Calculated properties

DFT (LDA) gives VO$_{2}$(R) (uniaxial strain ε = -2.4% along [001]) an electronic density of states near the Fermi level (within about 0.2 eV) of 0.708 states/eV per atom, a spin polarization around the Fermi energy of 38.86 % and a largest atomic spin magnetic moment of 0.610 Bohr magnetons.
RPBE gives V2Co3Cu3 [C2/m] (-4.5% uniaxial strain along [001], other dimensions held) an electronic density of states near the Fermi level (within about 0.2 eV) of 0.605 states/eV per atom.
DFT-PBEsol gives tetragonal SrFeO$_{2}$ [P4/mmm] (same cell size and shape as CaFeO$_{2}$) an electronic density of states near the Fermi level (within about 0.2 eV) of 0.458 states/eV per atom, an average band velocity magnitude at E$_{F}$ of 3.585 10⁵ m/s, a spin polarization around the Fermi energy of -60.90 % and a largest atomic spin magnetic moment of 2.781 Bohr magnetons. As measured, SrFeO2 (P4/mmm) has an ordered moment of 3.6 μB (for Fe, at 10 K, by neutron diffraction, on a powder).
revPBE gives HfIr3 [Pm-3m] an electronic density of states near the Fermi level (within about 0.2 eV) of 0.717 states/eV per atom and an average band velocity magnitude at E$_{F}$ of 4.813 10⁵ m/s.